DFT results

Formula & Symmetry & Functional & Remark & Result & lab value \\
\hline
Cl3 Cs1 Ge1 & Ama2 & HSEsol & - & theoretical bandgap 4.67 eV & - \\
Cl3 Er1 & Pnma & r2SCAN & - & V/N 24.4 Å^3/atom & - \\
Br6 Co1 Zr1 & R3 & r2SCAN+U & the magnetic order is undecided & net spin moment 0.00 Bohr magnetons per atom & - \\
In1 Te2 Tl1 & I-4m2 & r2SCAN+rVV10 & - & V/N 34.7 Å^3/atom & In1 Te2 Tl1 (I4/mcm): volume 32.28 Å³/atom (diffraction) \\